Computed values

When cubic CaAg2La in Fm-3m, cubic is calculated with BLYP, the calculated band gap is 0.00 eV.
We ran TASK on Tl2ICl in Amm2 and found that its calculated band gap is 3.27 eV.
When hexagonal ordered Mo0.75W0.25N in P-6m2, hexagonal (-1.6% uniaxial strain parallel to [11-20]) is calculated with HSE06, the calculated band gap is 0.00 eV.
When monoclinic LiAlTe2O8 in C2/m, monoclinic is calculated with HSE06, the calculated band gap is 3.28 eV.
We ran DD-r2SCANH on tetragonal HfSn3O8 in P-4m2, tetragonal (-1.5% uniaxial deformation along [001], cell otherwise fixed) and found that its calculated band gap is 5.39 eV.
We ran LDA on trigonal RbCdTlCl6 in P312, trigonal (remark: doubtful: it relaxed to a cell whose proportions differ from the given one's by over 8%) and found that its calculated band gap is 2.19 eV.
We ran HISS on Sr2ZnCuO4 in Amm2 (remark: doubtful) and found that its calculated band gap is 2.90 eV.
In the lab, GaP (wurtzite, P63mc) shows a band gap of 2.13 eV (nanostructure, 4 K). When wurtzite gallium phosphide is calculated with r²SCAN, the calculated band gap is 1.74 eV.
We ran B3LYP on rhombohedral BaMg2P2O8 in R-3, rhombohedral and found that its calculated band gap is 7.85 eV.
When trigonal ordered KSe0.75S0.25 in P3m1, trigonal is calculated with DD-RSH-CAM, the calculated band gap is 3.32 eV.
When monoclinic K5AuI4 in C2/m, monoclinic is calculated with WC, the calculated band gap is 3.41 eV.
When tetragonal Fr2KScBr2Cl4 in I4/mmm, tetragonal is calculated with PBE0, the calculated band gap is 5.96 eV.
When rhombohedral ZnScAsSe in R3m, rhombohedral is calculated with HSE06, the calculated band gap is 2.30 eV.
When SnGe in Pmma (at 2 GPa) is calculated with HSE06, the calculated band gap is 0.00 eV.
We ran PBEsol+D3(BJ) on triclinic NaAlSnTeSe3 in P1, triclinic and found that its calculated band gap is 1.79 eV.
We ran HSE06 on Sn2Si3 in Cm and found that its calculated band gap is 0.38 eV.
Experiment gives AgSbO3 (phase not stated) a band gap of 2.58 eV. When AgSbO3 in C2/m is calculated with evGW0@r2SCAN, the calculated band gap is 1.95 eV.
We ran BEEF-vdW on orthorhombic CsKPdCl4 in Pmmm, orthorhombic (-3% (001) biaxial strain) and found that its calculated band gap is 1.39 eV.
We ran r²SCAN on orthorhombic Zr3Ge3Ta2C2 in Fmmm, orthorhombic and found that its calculated band gap is 0.00 eV.
When tetragonal Cr3Cu2 in I4/mmm, tetragonal (external pressure of 4 GPa) is calculated with AM05 (remark: doubtful), the calculated band gap is 0.00 eV.
When trigonal CdZn3S3Te in P3m1, trigonal (-0.75% uniaxial strain parallel to [1-100]) is calculated with optB88-vdW (remark: doubtful: the gap is so narrow that the bands may be crossed or inverted), the calculated band gap is 0.08 eV.
As measured, unstrained Ni3Si (Pm-3m) has a band gap of 0 eV (metallic, no gap). When L12 trinickel silicide (strained +4.5% in shear between [110] and [001]) is calculated with HSE06, the calculated band gap is 0.00 eV.
We ran HISS+SOC on hexagonal ordered Ba0.5Sr0.5 in P6_3/mmc, hexagonal and found that its calculated band gap is 0.00 eV.
When Hf2ZnN in P63/mmc (at 3 GPa) is calculated with r²SCAN, the calculated band gap is 0.00 eV.